DFT results

Within SevenNet-l3i5 (machine-learned potential), Ca3Mg2 in P4/mbm, tetragonal (remark: doubtful: it relaxed to a cell whose proportions differ from the given one's by over 8%) is found to have an elastic stiffness constant C44 of 14.72 GPa, a Poisson's ratio from the Hill-averaged bulk and shear moduli of 0.327, a longitudinal sound speed in the polycrystalline material of 4.874 km s⁻¹, a polycrystalline transverse sound velocity of 2.471 km s⁻¹ and an elastic-constant Debye temperature TD of 253.0 K. Within DFT-LDA, a sheet of InI is found to have an ionization potential of 4.8 eV. Within LAK, Ga5P4As in I-4m2 is found to have a heat of formation of -0.6 eV/atom. Within GGA-PBE, SrBeTiPb2 in P4/nmm (+0.75% biaxial strain in the (001) plane) (remark: doubtful) is found to have a unit cell dimension a of 4.651 Å, a lattice constant c of 11.65 Å, a minimum first-shell coordination distance d_min of Pb of 2.555 Å, a longest center-to-vertex distance in the Pb coordination polyhedron of 2.747 Å and a strain along the (001) plane normal of 0.380 %. Within DFT-LDA, Zn4SeTe3 in P4mm is found to have a heat of formation of -0.3 eV/atom. Within PBE+D3(BJ), CdI2-type magnesium bromide ((0001) biaxial strain, ε = +1%) is found to have an average volume per atom of 27 Å³/atom. Ba2TiNbO6 in P4/mmm, tetragonal was studied in DFT-LDA, where its density of states within about 0.2 eV of the Fermi energy equals 0.199 states/eV per atom. BaGa2 in P4/nmm, tetragonal was studied in GGA-PBEsol, where its mass per unit volume equals 5.685 g/cm³, its ⟨dNN⟩ equals 2.919 Å, its unit cell dimension a equals 4.584 Å, its lattice constant c equals 7.694 Å and its average distance from the Ga site to its 4 nearest neighbors equals 2.720 Å. Within TPSS, hexagonal lanthanum oxide in P-3m1, trigonal ((0001) biaxial strain, ε = +1.6%) is found to have a calculated band-gap energy of 3.9 eV. In the lab, unstrained La2O3 (P-3m1) shows a band gap of 5.5 eV. Within GGA-PBEsol, tetragonal lead titanate (+2.4% biaxial strain parallel to (001), zero out-of-plane strain) is found to have a softest optical mode frequency at q = 0 (negative if unstable) of 77.35 1/cm, an ε∞ (isotropic average) of 6.974, a long-wavelength refractive index n∞ averaged over polarisation directions of 2.641 and a birefringence n∥ − n⊥ relative to the optic axis of -0.101. Experiment gives unstrained PbTiO3 (P4mm) an electronic permittivity of 6.25. Experiment gives unstrained PbTiO3 (tetragonal, P4mm) a refractive index of 2.75 (at 589 nm). Au4InSi in C2, monoclinic was studied in GGA-PBE, where its average volume per atom equals 20 Å³/atom. Within HSE06 hybrid DFT, CoCO3 in R-3c (+3% uniaxial strain along [0001], other dimensions held) is found to have a calculated direct gap Eg,dir of 4.858 eV and a largest atomic spin magnetic moment of 2.756 μ_B. indium sulfide in R-3m, rhombohedral ((0001) biaxial strain, ε = +0.75%) was studied in PET-OMat-S+D3(BJ) (machine-learned potential), where its average volume per atom equals 22 Å³/atom. Experiment gives unstrained In2S3 (R-3c) a volume of 21.83 Å³/atom (diffraction). Within DFT-LDA, ordered Ba0.5Sr0.25Ca0.25TiO3 in I4/mmm, tetragonal ((110) biaxial strain, ε = +1%) is found to have a strain energy of 2.619 meV/atom and a ⟨σ∥⟩ (tension positive) of 3.597 GPa. Within rSCAN, NbTi3Si2Ge2 in Pmmm, orthorhombic (remark: doubtful: it includes the strain energy of another functional's geometry) is found to have a heat of formation of -0.4 eV/atom. ZrSiO4 in P21 was studied in r2SCAN meta-GGA, where its calculated direct gap Eg,dir equals 5.414 eV. Within rev-vdW-DF2, AgInH2O2 in Amm2, orthorhombic is found to have a heat of formation of -0.6 eV/atom. EuCu9Zn2 in P6_3/mmc, hexagonal was studied in PBE+U, where its net magnetization equals 0.6 Bohr magnetons per atom. Within GGA-PBEsol, CSi7 in P3m1, trigonal is found to have an average volume per atom of 17 Å³/atom. BaPbZr2O6 in Cm, monoclinic was studied in DFT-LDA, where its total energy with respect to the Amm2 structure equals 0.00 meV/atom. C54 TiGe2 in Fddd was studied in MACE-MPA-0 (machine-learned potential), where its average volume per atom equals 16 Å³/atom. As measured, it has a volume of 15.97 Å³/atom (diffraction). Within HSE06 hybrid DFT, PVO4 in Cmmm (on the lattice of PNbO4) is found to have a calculated band-gap energy of 0.0 eV. ordered InP0.25As0.25Sb0.5 in Pmm2, orthorhombic was studied in PET-OMat-S (machine-learned potential), where its elastic-constant Debye temperature TD equals 211.9 K. SnSiGe2O8 in P2/m was studied in PBEsol+D3(BJ) (remark: doubtful: the differences between the cells may be largely numerical noise or rounding), where its orientationally averaged effective hole mass (harmonic average) equals 1.451 m_e. Within r2SCAN meta-GGA, Zr3TiO8 in I-42m is found to have an average volume per atom of 11 Å³/atom. Within GGA-PBEsol, barium aluminum tantalate in P4/mmm, tetragonal ((100) biaxial strain, ε = -1%) (remark: doubtful) is found to have an effective mass of electrons of 0.41 m_e. Y2Sc5N7 in R-3m (-0.75% biaxial strain in the (0001) plane) was studied in r2SCAN meta-GGA, where its strain along the (0001) plane normal equals 0.329 %. HgZnGaSb2 in P2/m, monoclinic (constrained to the HgZnGaBi2 lattice) was studied in GGA-PBE, where its ⟨dNN⟩ equals 2.913 Å and its average distance from the Sb site to its 2 nearest neighbors equals 2.780 Å. Within rSCAN, VO2F in P4/mmm is found to have a density of states within about 0.2 eV of the Fermi energy of 0.252 states/eV per atom and a ⟨vF⟩ of 2.695 10⁵ m/s. Within GGA-PBE, CoPt6Si in P4/mmm, tetragonal is found to have a density of states within about 0.4 eV of the Fermi energy of 1.018 states/eV per atom and a largest atomic spin magnetic moment of 2.104 μ_B. Within GGA-PBEsol, Sr3NCl3 in Pm-3m, cubic is found to have an average volume per atom of 26 Å³/atom. Within SCAN, ordered Hf0.5Ti0.5O2 in P2_1, monoclinic (remark: doubtful) is found to have an effective mass of electrons of 2.50 m_e.